Simulation summary

crystal & symmetry & system & functional & remark & result & observed \\
\hline
Pb1 Se2 & I4/mcm & arsenic-for-selenium substitution, on 1 of 16 sublattice sites & r²SCAN & - & lattice constant a 6.449 Å; lattice constant c 7.859 Å; mean distance from the doped site to its nearest neighbour 2.387 Å; change in volume per atom -0.176 % & - \\
layered perovskite Sr$_{2}$RuO$_{4}$ & - & potassium-for-strontium substitution, on 1 of 10 sublattice sites & r²SCAN & - & lattice constant a 3.838 Å; lattice constant c 12.87 Å; mean distance from the doped site to its 9 nearest neighbours 2.759 Å; change in volume per atom -0.111 % & - \\
Ti2MnRh2CoAl2 & P-4m2 & Fe substituting for Co, 1 in 4 & r²SCAN & - & lattice constant a 4.200 Å; lattice constant c 5.946 Å; mean distance from the doped site to its 8 nearest neighbours 2.576 Å; change in volume per atom 0.025 % & - \\
Nb4SnSe8 & F-43m & - & r²SCAN & - & lattice constant a 10.65 Å & - \\
AuAgCuIn & P3m1 & - & r²SCAN & - & lattice constant a 3.031 Å; lattice constant c 8.788 Å & - \\
Ca1 La1 & P4/nmm & - & r²SCAN & - & lattice constant a 3.806 Å; lattice constant c 11.16 Å; density 3.679 g/cm³; mean distance to the nearest neighbour 3.736 Å; shortest distance between two atoms 3.666 Å & - \\
Hf3Co2Zn3 & P31m & - & r²SCAN & - & lattice constant a 6.751 Å; lattice constant c 3.246 Å & - \\
Ga1 In1 O4 Zn1 & R3m & - & HSE & - & lattice constant a 3.310 Å; lattice constant c 25.79 Å & - \\
Pd12CuSb3 & P4/mmm & - & r²SCAN & - & lattice constant a 3.994 Å; lattice constant c 15.79 Å & - \\
As4 Rh6 Sr1 & P-6m2 & tin-for-arsenic substitution (9-fold site), on 1 of 12 sublattice sites & r²SCAN & - & lattice constant a 7.280 Å; lattice constant c 3.852 Å; mean distance from the doped site to its 9 nearest neighbours 2.635 Å; change in volume per atom 1.496 % & - \\
ordered Sn$_{0.5}$Ge$_{0.25}$Si$_{0.25}$ & I2$_{1}$2$_{1}$2$_{1}$ & antimony-for-silicon substitution, dopant: Sb, 12.5% & r²SCAN & - & lattice constant a 6.128 Å; lattice constant b 6.137 Å; lattice constant c 12.13 Å; mean distance from the doped site to its 4 nearest neighbours 2.757 Å; change in volume per atom 2.769 % & - \\
Mo1 O6 Si2 & C2/c & - & HSE & - & lattice constant a 9.833 Å; lattice constant b 8.497 Å; lattice constant c 5.122 Å; density 4.068 g/cm³; mean distance to the nearest neighbour 1.648 Å; β of the conventional cell 108.8 ° & - \\
NiAl2O4 & I41/amd & Mn substituting for Ni, 1 in 4 & GGA-PBEsol & - & lattice constant a 5.740 Å; lattice constant c 8.063 Å; mean distance from the doped site to its 4 nearest neighbours 1.981 Å; change in volume per atom 1.127 % & - \\
Mo1 N1 & P31c & - & r²SCAN & - & lattice constant a 5.738 Å; lattice constant c 5.635 Å & - \\
Ge1 Hf2 & I4/mcm & nickel-for-germanium substitution, on 1 of 8 sublattice sites & r²SCAN & - & lattice constant a 6.583 Å; lattice constant c 5.282 Å; mean distance from the doped site to its 10 nearest neighbours 2.740 Å; change in volume per atom -0.593 % & - \\
half-Heusler VRuSb & - & - & r²SCAN & - & lattice constant a 6.007 Å & a = 6.065 Å (experimental value quoted from Evers et al.) \\
Ag1 Cu1 & P2$_{1}$/m & - & r²SCAN & - & lattice constant a 6.826 Å; lattice constant b 2.807 Å; lattice constant c 6.914 Å; density 9.845 g/cm³; mean distance to the nearest neighbour 2.580 Å; β of the conventional cell 119.2 ° & Ag1 Cu1 (amorphous): density 9.75 g/cm³ (metallic glass) \\
Al3 Cu1 Ti2 & P3m1 & gold-for-copper substitution, on 1 of 4 sublattice sites & r²SCAN & - & lattice constant a 2.851 Å; lattice constant c 13.33 Å; mean distance from the doped site to its 12 nearest neighbours 2.791 Å; change in volume per atom 1.411 % & - \\
Fe1 Nb2 V3 & P6$_{3}$/mmc & - & r²SCAN & - & lattice constant a 5.005 Å; lattice constant c 8.006 Å; density 7.544 g/cm³; mean distance to the nearest neighbour 2.597 Å; shortest distance between two atoms 2.471 Å & - \\
ordered Cd$_{0.75}$Hg$_{0.25}$Se$_{0.25}$Te$_{0.75}$ & P1 & arsenic-for-tellurium substitution (site 1 of 3), on 1 of 12 sublattice sites & r²SCAN & - & lattice constant a 4.532 Å; lattice constant b 7.880 Å; lattice constant c 7.878 Å; mean distance from the doped site to its 4 nearest neighbours 2.583 Å; change in volume per atom -1.611 % & - \\
Cu1 Ge2 Sr2 & C2/m & - & r²SCAN & - & lattice constant a 11.53 Å; lattice constant b 4.399 Å; lattice constant c 11.15 Å; density 5.031 g/cm³; mean distance to the nearest neighbour 2.783 Å; β of the conventional cell 116.3 ° & - \\
RuMn3S6 & R-3 & - & r²SCAN & not the ground state & lattice constant a 6.044 Å; lattice constant c 16.33 Å & - \\
Ag2 Au1 Ca4 In1 & R-3m & yttrium-for-calcium substitution (14-fold site), on 1 of 16 sublattice sites & r²SCAN & - & lattice constant a 5.233 Å; lattice constant c 25.57 Å; mean distance from the doped site to its 14 nearest neighbours 3.362 Å; change in volume per atom -0.215 % & - \\
Sr2Ag3ZnAl4 & C222 & Au substituting for Ag (4-fold site), 1 in 9 & r²SCAN & - & lattice constant a 6.281 Å; lattice constant b 6.301 Å; lattice constant c 10.94 Å; mean distance from the doped site to its 4 nearest neighbours 2.565 Å; change in volume per atom -0.279 % & - \\